Calculated properties

tetragonal Cs₃Rb₂Br₂Cl₃ (P4/mmm, No. 123); HSE; calculated energy gap 5.80 eV
monoclinic Ga₃PSe₃ (Pc, No. 7); DD-RSH-CAM with spin-orbit coupling; calculated energy gap 2.07 eV
Rb3P2Br9 (P-3m1); HSE; calculated energy gap 2.04 eV
rhombohedral PbTiF₆ (R3̄, No. 148), non-spin-polarized; r²SCAN; calculated energy gap 4.80 eV
tetragonal Y₂Bi₂Th₃O₁₂ (I4/mmm, No. 139); HSE; calculated energy gap 0.80 eV
rocksalt ScBi (Fm3̄m, No. 225); r²SCAN; calculated energy gap 0.00 eV
Cu2SeS3 (P21); HSE; calculated energy gap 0.00 eV
trigonal BaPbBr₄ (P321, No. 150); HSE; calculated energy gap 3.39 eV
Na2LiAs (P63/mmc); DD-RSH-CAM with spin-orbit coupling; calculated energy gap 1.44 eV
orthorhombic SrPa₂O₆ (Immm, No. 71); DD-r2SCANH with spin-orbit coupling; calculated energy gap 4.92 eV
rhombohedral Au₂TcI₆ (R3̄, No. 148); r2SCAN+rVV10; calculated energy gap 0.48 eV
monoclinic CuMnB₂O₈ (C2, No. 5); GGA-PBE; calculated energy gap 0.58 eV
monoclinic KSbS₂ (C2/c, No. 15); HSEsol; calculated energy gap 2.12 eV [measured: band gap = 1.67 eV (polycrystal, 300 K, database entry flagged as not calculated)]
orthorhombic Rb₂PtP₂ (Cmcm, No. 63); HSE; calculated energy gap 1.61 eV
monoclinic Sr₂SiS₄ (P2₁, No. 4); r2SCAN+rVV10; calculated energy gap 3.38 eV [measured: Sr2SiS4 (monoclinic P21/m): band gap = 4.35 eV (powder, diffuse reflectance)]
CaCd2S3 (P-3m1); HSE06 with spin-orbit coupling; calculated energy gap 2.54 eV